Task: estimate the HSEsol result for monoclinic Ca₇Ag₁₆HgTe₁₆ (C2/m, No. 12).
Answer: V/N 26.7 Å³ per atom

Task: estimate the r2SCAN result for tetragonal Ca₂InPN₄ (I4̄, No. 82).
Answer: V/N 13.7 Å³ per atom

Q: What does r2SCAN give for PuNi3-type GdFe3 (R-3m)?
A: The V/N is 16.0 Å³ per atom.
As measured, it has a volume of 15.70 Å³/atom (diffraction).

Q: What does PBEsol give for Sr2ZnS3 (Pnma)?
A: The V/N is 22.8 Å³ per atom.

Q: What does r2SCAN give for orthorhombic Ca₂IrSi (Amm2, No. 38)?
A: The V/N is 24.1 Å³ per atom.

Q: What does r2SCAN+U give for orthorhombic Y₂MoO₆ (P2₁2₁2₁, No. 19)?
A: The V/N is 12.9 Å³ per atom.
Measurements on Y2MoO6 (C2/c) find a volume of 12.70 Å³/atom (diffraction).

Task: estimate the r2SCAN result for orthorhombic Ho₅Pt₂Te₂ (Cmce, No. 64).
Answer: V/N 25.9 Å³ per atom

Task: estimate the r2SCAN+rVV10 result for Ag3SiSe4 (I-42m).
Answer: V/N 24.6 Å³ per atom